Computed values

## Cu2SnS3 (Cc), +1.6% biaxial strain in the (100) plane
MACE-MPA-0 (machine-learned potential) results
average volume per atom: 21 Å^3/atom
measured: unstrained Cu2SnS3 (Cc): volume 20.06 Å³/atom (293 K, diffraction)

## VIrSi2 (Pmc21, orthorhombic), -3% biaxial strain parallel to (001)
r²SCAN results
average volume per atom: 13 Å^3/atom

## Tl2As2HfS6 (P-3)
optB88-vdW results
average volume per atom: 26 Å^3/atom

## rhombohedral BiAlO3 (R3c, rhombohedral), -0.75% biaxial strain parallel to (0001)
r²SCAN+D4 results
average volume per atom: 11 Å^3/atom

## alpha-quartz germanium oxide (P3221, trigonal), +2.4% biaxial strain parallel to (0001)
rigid-ion Morse (force field) results
remark: doubtful
average volume per atom: 17 Å^3/atom
measured: unstrained GeO2 (P3221): volume 13.53 Å³/atom (diffraction)

## In3AlN4 (P-43m, cubic)
MACE-MPA-0 (machine-learned potential) results
average volume per atom: 15 Å^3/atom

## HgZn4Se3Te2 (R3m)
SevenNet-l3i5 (machine-learned potential) results
average volume per atom: 27 Å^3/atom

## Cs2AuInBr6 (Fm-3m, cubic), under 2 GPa pressure
rev-vdW-DF2 results
average volume per atom: 32 Å^3/atom

## rocksalt silver monobromide, under 6 GPa pressure
PET-OMat-S (machine-learned potential) results
average volume per atom: 22 Å^3/atom
measured: AgBr (Fm-3m) at ambient pressure: volume 24.04 Å³/atom (diffraction)

## TaMoCo6 (P-6m2, hexagonal)
r²SCAN results
average volume per atom: 11 Å^3/atom

## B2 ScRu (Pm-3m), at 6 GPa
GGA-PBE results
average volume per atom: 16 Å^3/atom
measured: ScRu (Pm-3m) at ambient pressure: volume 16.43 Å³/atom (diffraction)

## Ba4Ti3O10 (Cmce, orthorhombic)
MACE-MPA-0 (machine-learned potential) results
average volume per atom: 14 Å^3/atom